InGa4AlN6 (Cm); revPBE (remark: doubtful: it includes the strain energy of another functional's geometry); ΔHf -0.47 eV per atom
P4Si3 (P63/m); PET-OMat-S (machine-learned potential); Voigt–Reuss–Hill shear modulus 30.81 GPa; Hill Young's modulus EH 81.41 GPa; c11 113.7 GPa; c12 64.52 GPa; c13 49.41 GPa; c33 129.5 GPa
Bi2O6ScY (P3m1); SevenNet-l3i5 (machine-learned potential) (remark: without LO-TO splitting); maximum zone-center phonon frequency (no LO-TO splitting) 514 cm-1
C (Fd-3m); MACE-MPA-0 (machine-learned potential); Voigt–Reuss–Hill shear modulus 401.3 GPa; Hill Young's modulus EH 877.0 GPa; c11 738.1 GPa; c12 169.2 GPa; c44 505.3 GPa; Poisson's ratio (Voigt–Reuss–Hill average) 0.093; vs observed: shear modulus = 535.7 GPa (diamond), Young's modulus = 1140 GPa (diamond, approximate), C11 = 1070 GPa (diamond, single crystal), C12 = 125 GPa (diamond, single crystal, 298 K, adiabatic), C44 = 578 GPa (single crystal, 300 K), Poisson's ratio = 0.069 (diamond)
Mo2S2Sb (P21/m), uniaxial strain ∥ [001]: -2%; DFT (PBE); length of lattice vector a 6.620 angstrom; b-axis lattice constant 3.214 angstrom; c-axis length 9.333 angstrom; density ρ 6.560 g cm⁻³; average nearest-neighbor distance 2.465 angstrom; shortest Mo–neighbor distance in the first coordination shell 2.362 angstrom; vs observed: Mo2S2Sb (P21/m): a = 6.509, b = 3.182, c = 9.355 Å (powder X-ray diffraction, on the paper's own axes)
TlCr5O8 (Pmna); PBE+U; maximum local spin moment 3.710 Bohr magnetons
ZrSi2O6 (C222); SevenNet-l3i5 (machine-learned potential); cell volume per atom 17.6 Å³ per atom
Ag2Br3Cu (P-3m1); PBE+D3(BJ) (remark: doubtful: the cell is unstable against strain in DFT); c44 17.17 GPa; Poisson's ratio (Voigt–Reuss–Hill average) 0.430; polycrystalline longitudinal elastic wave velocity vl 3.031 km/s; polycrystalline shear wave velocity 1.060 km/s; θD^el 128.0 K
In3Ga3N4As2 (P3m1), +2.25% uniaxial strain along [0001]; DFT (PBEsol); density of states within about 0.4 eV of the Fermi energy 0.195 states/eV per atom; elastic strain energy 4.172 meV atom⁻¹; uniaxial stress σ (positive in tension) 3.576 GPa
HfNW (Cm); AM05 (remark: doubtful: it includes the strain energy of another functional's geometry); ΔHf -0.84 eV per atom
Cu2O (Pn-3m), uniaxial strain ∥ [110]: +1.5%; DFT (PBE); elastic strain energy 0.247 meV atom⁻¹; uniaxial stress σ (positive in tension) 0.322 GPa
BaSrW2O6 (Fm-3m); DFT (PBE) (remark: doubtful: it includes the strain energy of another functional's geometry); ΔHf -2.46 eV per atom